DFT results

Q: What does PW91 give for the (112̄0) MgZn₂S₃ surface [P3m1] (7.7 Å thin film)?
A: The calculated band gap is 2.7 eV.

Q: What does r2SCAN+rVV10 give for a 2D form of 2H epsilon-gallium(II) selenide (3-layer)?
A: The calculated band gap is 1.7 eV.
In experiments on GaSe (trilayer, P-6m2), the band gap is 2.3 eV (few layers, film, 3 layers, scanning tunnelling spectroscopy).

Task: estimate the HSE06+D3(BJ) result for InGaSe₂ [Pm].
Answer: calculated band gap 1.2 eV

Q: What does WC give for the (110) surface of Fe2PtNi [Pmmm] (8.6 Å film)?
A: The calculated band gap is 0.0 eV.

Q: What does HSE06@PBE give for In3Al2GaP5As [P1]?
A: The calculated band gap is 1.7 eV.

Q: What does PBE+D3(BJ) give for a sheet of Ga2SeS [R3m] (4 layers)?
A: The calculated band gap is 1.1 eV.

Task: estimate the r2SCAN meta-GGA result for AlSb (aluminium antimonide).
Answer: calculated band gap 1.5 eV
As measured, it has a band gap of 1.58 eV (zincblende, 300 K).

Q: What does PBE+D3(BJ) give for a sheet of Ag4BrClI2 [I4mm] (2 layers)?
A: The calculated band gap is 1.4 eV.

Q: What does HSE06@PBE give for Al₂O₃ (aluminium oxide) [R3̄]?
A: The calculated band gap is 7.5 eV.
Measurements on Al2O3 (phase not stated) find a band gap of 8.7 eV.

Task: estimate the HSE06@PBE result for the (110) surface of BNbO4 [I41/amd] (4.4 Å film).
Answer: calculated band gap 4.5 eV

Q: What does HSE06 hybrid DFT give for a 2D form of MnPS₃ (manganese thiophosphate) [C2/m] (1-layer) (remark: not the ground state)?
A: The calculated band gap is 2.0 eV.
In experiments on bulk MnPS3 (C2/m), the band gap is 3.0 eV.

Q: What does PBE+D3(BJ) give for GaAlO₃ [R3c]?
A: The calculated band gap is 4.0 eV.
When GaAlO3 (alloy, R-3c) is measured, the band gap is 6.45 eV (film, XPS energy-loss onset).